## tetragonal NaZn2InTe4 in I-42m
phonons at Γ and the response to a field (r²SCAN+rVV10) results
static permittivity, as AMSET was given it: 9.9
polar phonon's effective energy: 21 meV

## rhombohedral Ta6C3N in R3, (20-25)-oriented surface
r²SCAN+rVV10 results
surface energy: 3.41 J/m²

## tetragonal Mn7Pd9 in I4/mmm, (1 0 0)-oriented surface
r2SCAN results
surface energy: 1.72 J/m²

## hexagonal Ba3SbBO3 in P63/mmc
HSE06 results
calculated least direct gap: 2.43 eV

## 1T-ZrTe2 in P-3m1
r²SCAN+rVV10 results
magnetic moment: 0.00 μB per atom

## shandite-type Ni3Sn2S2 in R-3m
r2SCAN results
root-mean-square Fermi velocity: 4.06 10⁵ m/s
plasma frequency along a: 3.65 eV
plasma frequency along b: 3.65 eV
plasma frequency along c: 2.29 eV

## AgMgGaTe3 in Cm
HSE06 results
calculated least direct gap: 1.05 eV

## ThNF in R-3m
G0W0 with spin-orbit coupling results
calculated band gap: 3.80 eV
measured: band gap 3.0 eV (approximate experimental value)

## rhombohedral NaLuTe2 in R-3m
r²SCAN+rVV10 results
lattice thermal conductivity along a at 300 K by the Boltzmann equation in r2SCAN: 2.86 W/(m K)
lattice thermal conductivity along b at 300 K by the Boltzmann equation in r2SCAN: 2.86 W/(m K)
lattice thermal conductivity along c at 300 K by the Boltzmann equation in r2SCAN: 1.33 W/(m K)
free path beyond which half of the heat is carried at 300 K by the Boltzmann equation in r2SCAN: 15.9 nm
mean lattice thermal conductivity with one isotope of each element at 300 K by the Boltzmann equation in r2SCAN: 2.38 W/(m K)
share of the heat-carrying phonons' scattering that is by four-phonon collisions at 300 K by the Boltzmann equation in r2SCAN: 13.5 %

## Ag2Nb4O11 in Cc
r2SCAN results
calculated band gap: 2.53 eV
measured: Ag2Nb4O11 (R3c): band gap 3.1 eV

## tetragonal CdIn2SiAs4 in I-42m
r²SCAN+rVV10 results
lattice thermal conductivity along a at 300 K by the Boltzmann equation in r2SCAN: 8.98 W/(m K)
lattice thermal conductivity along b at 300 K by the Boltzmann equation in r2SCAN: 8.98 W/(m K)
lattice thermal conductivity along c at 300 K by the Boltzmann equation in r2SCAN: 7.89 W/(m K)
free path beyond which half of the heat is carried at 300 K by the Boltzmann equation in r2SCAN: 186.7 nm
mean lattice thermal conductivity with one isotope of each element at 300 K by the Boltzmann equation in r2SCAN: 8.69 W/(m K)
share of the heat-carrying phonons' scattering that is by four-phonon collisions at 300 K by the Boltzmann equation in r2SCAN: 15.3 %

## tetragonal TiCuGeAs in P4/nmm
r²SCAN, for the best-conducting or the mean polarisation results
remark: above a zero of ε1 at 0.39 eV that is too damped to count
energy of the lowest plasmon for the best-conducting or the mean polarisation: 18.70 eV